r²SCAN gives Hf1 Rh6 Zn5 in Cmmm a states at the Fermi level per eV per atom of its element (Hf 5d) of 0.19, a states at the Fermi level per eV per atom of its element (Rh 4d) of 0.50 and a states at the Fermi level per eV per atom of its element (Zn 3d) of 0.013.

r²SCAN predicts that Sm1 Zn1 in Pm-3m has a volume of 23.7 Å³/atom. Experiment gives it a volume of 23.76 Å³/atom (diffraction).

r2SCAN+rVV10 shifted to the HSE06 gap gives Br2 Gd2 Si1 in P-3m1 a refractive index at long wavelengths of 3.73, an electronic permittivity of 13.9, a refractive index at 589 nm of 2.33, a birefringence at long wavelengths of 1.421, a birefringence at 589 nm of 1.678 and an onset of direct absorption at 1 per μm of 0.66 eV.

r2SCAN+rVV10 gives Sn-119 Moessbauer spectrometry of Rb3 Se8 Sn1 Y3 in R-3m an isomer shift against CaSnO3 or SnO2 (Sn) of 1.38 mm/s, a quadrupole splitting (Sn) of 0.13 mm/s, a field gradient Vzz (Sn) of -1.51 ×10²¹ V/m² and a field gradient's asymmetry (Sn) of 0.00.

r2SCAN+rVV10 predicts that C18H12F4I2N2 in P-1 has an electrons per atom (filled shells, I 5p) of 4.8, a band centre from the valence band top (filled shells, I 5p) of -1.56 eV, an electrons per atom (filled shells, F 2p) of 5.2 and a band centre from the valence band top (filled shells, F 2p) of -6.36 eV.

r²SCAN gives Au1 Co1 S2 in P2/c a gap slope with pressure of -29.0 meV/GPa, a calculated gap slope with log volume of 3.27 eV, a calculated least direct gap slope with log volume of 3.37 eV and a hydrostatic bulk modulus of 113 GPa.

r²SCAN gives Co2 Mg1 Sc3 in P4/mmm a mean Bader charge (Sc) of 1.32 e, a mean Bader charge (Mg) of -0.01 e and a mean Bader charge (Co) of -1.98 e.

r²SCAN gives Al2 Au3 Cu3 in Pmmm a colour CIELAB (L*) of 80, a colour CIELAB (a*) of 4, a colour CIELAB (b*) of 2 and a colour CIELAB (C*) of 5.

r²SCAN gives As3 Ba2 Mo3 in P-6m2 a colour CIELAB (L*) of 72, a colour CIELAB (a*) of 0.00, a colour CIELAB (b*) of -2 and a colour CIELAB (C*) of 2.

HSE06 predicts that Ag1 Al2 Li1 Se4 in I-4 has a calculated band gap of 3.13 eV.

r²SCAN predicts that Cr1 Na3 Pu3 S8 in R-3m has a magnetisation of 0.55 T and a spin polarisation at Fermi level of 100 %.

r²SCAN predicts that Ba2 Cu3 Na1 S5 in C2/m has a gap slope with pressure of -37.5 meV/GPa, a calculated gap slope with log volume of 1.99 eV, a calculated least direct gap slope with log volume of 1.75 eV and a hydrostatic bulk modulus of 53.1 GPa.

r2SCAN+U predicts that CaPu4O12 in C2/m has a magnetisation of 0.42 T.

r²SCAN gives Mg3 Pd2 Pt1 Y3 in P-62m a shear modulus of 22.6 GPa, a Young's modulus of 62.0 GPa, a Poisson ratio of 0.37, a density of 6.40 g/cm³, a hydrostatic bulk modulus of 80.2 GPa and a universal anisotropy index of 0.11.

r²SCAN predicts that Cs1 O8 Rb1 Re2 in R-3m has a mean Bader basin volume (Cs) of 37.3 Å³, a mean Bader basin volume (Rb) of 25.0 Å³, a mean Bader basin volume (Re) of 12.1 Å³ and a mean Bader basin volume (O) of 19.4 Å³.

r2SCAN+rVV10 predicts that Ba2 S5 Zn1 Zr1 in Cmc2_1 has a bulk modulus of 52 GPa.

HSE06 gives AgCuAsO4 in I-4 a calculated band gap of 2.79 eV.

r²SCAN gives Hf4 Ir3 Zn1 in I4/mmm (remark: metallic, and in good metals electrons carry most of the heat) a bulk over shear modulus of 3.12, a longitudinal sound speed of 3.85 km/s, a transverse sound speed of 1.82 km/s, a mean sound speed of 2.05 km/s, a Debye temperature of 233 K and a minimum lattice thermal conductivity of 0.61 W/(m K).

r²SCAN gives Ga2 La1 Zr2 in I4/mmm an electrons per atom (filled shells, Ga 4s) of 1.1, a band centre from the Fermi level (filled shells, Ga 4s) of -6.24 eV, an electrons per atom (filled shells, Ga 4p) of 2.4 and a band centre from the Fermi level (filled shells, Ga 4p) of -1.68 eV.

HSE06 predicts that Pd1 Rh1 Sb4 in P2_1/c has a calculated band gap of 0.00 eV.

r²SCAN gives Ba1 S3 V1 in Pnma an energy of formation of -1.67 eV/atom.

r²SCAN gives Ti2In in I4/mmm an absorption of a small sphere in water (400 to 700 nm) of 14 μm²/μm³ and an absorption of a small sphere in water (700 to 1350 nm) of 4.9 μm²/μm³.

r²SCAN predicts that LuMn2Ge2 in I4/mmm has a log moment slope with log volume of 1.02 and a hydrostatic bulk modulus of 81.1 GPa.

r2SCAN+rVV10 predicts that C14H15N3O5S2 in P1 has an energy above hull of 275 meV/atom, a cohesive energy of 4.78 eV/atom and a density of 1.57 g/cm³.